Calculated properties

We ran MACE-MPA-0 (machine-learned potential) on Fe5Co4 [I4/mmm, No. 139] and found that its formation energy is -0.02 eV atom⁻¹.

When Ni3Sb [Pm-3n, No. 223] is calculated with r2SCAN-L, the mean density of states in a window of roughly ±0.4 eV centred on E_F is 1.165 states/eV per atom.

When Ru2GaB [P21/m] is calculated with r2SCAN, the mean density of states in a window of roughly ±0.4 eV centred on E_F is 0.388 states/eV per atom.

We ran HSE06 on the (1 1 0) Nb8W surface [I4/mmm, No. 139] (6.9 Å thin film) (remark: doubtful: it includes the strain energy of another functional's geometry) and found that its surface energy is 2.33 J m-2.

We ran r2SCAN on the (1 1 0) Nb2RuTe4 surface [C2/m, No. 12] (10.6 Å thin film) and found that its calculated E_g is 0.00 eV.

We ran r2SCAN+SOC on the (1 0 0) PtTe5 surface [Cmmm, No. 65] (8.2 Å thin film) (remark: doubtful: it includes the strain energy of another functional's geometry) and found that its surface energy is 0.58 J m-2.

When the (10-11) surface of V3Ru2Ga2 [R-3m] (3.6 Å film) is calculated with PET-OMAD-S (machine-learned potential), the surface energy is 2.63 J m-2.

When ordered In0.25Ga0.75N [I-42m, No. 121] is calculated with HSE06, the calculated E_g^dir is 2.169 eV. When In0.25Ga0.75N (alloy, wurtzite, P63mc) is measured, the band gap is 2.71 eV (film, spectroscopic ellipsometry).

We ran HSE06 on TiNb3 [Fm-3m, No. 225] and found that its mean density of states in a window of roughly ±0.4 eV centred on E_F is 1.381 states/eV per atom.

We ran r2SCAN on IrRhSn [Pnma, No. 62] and found that its formation energy is -0.17 eV atom⁻¹.

We ran TPSS on neutral antisite germanium on the tin sublattice in ordered Sn0.125Ge0.625Si0.25 [Pm, No. 6] (supercell size: 32 atoms) (remark: doubtful: the k-points may have missed a band edge, or a crossing of bands) and found that its calculated energy separation between the highest filled and lowest empty states is 0.105 eV.

We ran HSE06 on CrRh2Se4 [P-1] and found that its mean density of states in a window of roughly ±0.4 eV centred on E_F is 0.162 states/eV per atom and its maximum local spin moment is 3.528 Bohr magnetons.

We ran r2SCAN on neutral antisite chromium on the thallium sublattice in Tl2Cr2PbO8 [R-3m, No. 166] (supercell size: 26 atoms) and found that its average outward movement of the atoms coordinating the defect site is 0.015 Å and its maximum displacement of a host atom from its unrelaxed position is 0.613 Å.

We ran HSE06 on ordered Ga0.75Al0.25P [I2_12_12_1, No. 24] and found that its calculated largest energy gap near the Fermi level is 2.292 eV and its calculated energy separation between the highest filled and lowest empty states is 2.292 eV.

We ran r2SCAN on the (0 1 0) HgZn2SSe2 surface [Imm2, No. 44] (4.0 Å thin film) and found that its ionisation energy is 5.60 eV.

We ran PBEsol on NbVSb4 [Cm] and found that its mean density of states in a window of roughly ±0.4 eV centred on E_F is 0.357 states/eV per atom.